At the r2SCAN level, Ac<sub>2</sub>AuAl in Fm-3m shows a formation energy from the elements of -0.50 eV per atom.
At the vdW-DF-cx level, Sm(OH)S·H<sub>2</sub>O in Cm (remark: 4f moments left out) shows a magnetic moment of 0.00 μB per atom.
According to r2SCAN, Ca<sub>2</sub>CdSb<sub>2</sub> in Cmc2<sub>1</sub> has an average volume per atom of 30.0 Å3/atom. Measurements on Ca2CdSb2 (Pnma) find a volume of 29.25 Å³/atom (120 K, diffraction).
According to PBE, Li<sub>5</sub>ReO<sub>6</sub> in C2/m has a density of 4.95 g/cc, an energy above the lowest-energy combination of other phases of -95 meV atom⁻¹ and a cohesive energy E<sub>c</sub> of 4.87 eV per atom.
At the r2SCAN level, Al<sub>2</sub>SiO<sub>5</sub> in P2<sub>1</sub> shows a r2SCAN-calculated ε<sub>inf</sub> of 2.91.
At the HSE06 level, LiGeBO3 in P21 shows a formation energy from the elements of -1.98 eV per atom.
At the r2SCAN level, W<sub>2</sub>Ir<sub>2</sub>PtB<sub>5</sub> in Imm2 shows a formation energy from the elements of -0.35 eV per atom.
According to r2SCAN, LaBe<sub>2</sub>H<sub>7</sub> in Cm has a formation energy from the elements of -0.34 eV per atom.